Simulation summary

When trigonal GaYCl (P-3m1) is calculated with r2SCAN+rVV10, the volume is 23.9 Å³/atom. When rhombohedral MgLu8Na7S16 (R-3m) is calculated with HSE06, the volume is 21.2 Å³/atom. We ran r2SCAN+rVV10 on trigonal GaSrSiH (P3m1) and found that its volume is 18.5 Å³/atom. Measurements on it find a volume of 19.00 Å³/atom (diffraction). We ran r2SCAN+rVV10 on rhombohedral CuBa2O2I (R-3m) and found that its volume is 27.3 Å³/atom. Experiment gives CuBa2O2I (P21/m) a volume of 28.10 Å³/atom (diffraction). When Sc2Au (Pnma) is calculated with r²SCAN, the volume is 21.3 Å³/atom. When cubic AlHfAu2 (Fm-3m) is calculated with r2SCAN+rVV10, the volume is 17.6 Å³/atom. We ran r²SCAN on TaBO4 (I41/amd) and found that its volume is 8.8 Å³/atom. As measured, TaBO4 (I41/amd) has a volume of 8.82 Å³/atom (diffraction). We ran r²SCAN on ScAuAl (P-62c) and found that its volume is 18.4 Å³/atom. When cubic Zn16S15F (I-43m) is calculated with r²SCAN, the volume is 19.4 Å³/atom. When ZrCu2Zn (Fm-3m) is calculated with r2SCAN+rVV10, the volume is 14.4 Å³/atom. In the lab, ZrCu2Zn (Fm-3m) shows a volume of 14.75 Å³/atom (diffraction). We ran r²SCAN on rhombohedral AgBa2O2Cl (R-3m) and found that its volume is 26.0 Å³/atom. We ran r2SCAN+rVV10 on orthorhombic Sn2RhLa (Cmcm) and found that its volume is 24.6 Å³/atom. We ran r²SCAN on tetragonal Mg2YSi2 (P4/mmm) and found that its volume is 20.1 Å³/atom. We ran r2SCAN+rVV10 on Ni (Fm-3m) and found that its volume is 10.4 Å³/atom. As measured, it has a volume of 10.94 Å³/atom (diffraction). When B1 CaS is calculated with r²SCAN, the volume is 23.1 Å³/atom. In the lab, it shows a volume of 23.03 Å³/atom (diffraction). When tetragonal In3Sc (I4/mmm) is calculated with r2SCAN+rVV10, the volume is 22.6 Å³/atom. Experiment gives In3Sc (Pm-3m) a volume of 22.18 Å³/atom (diffraction).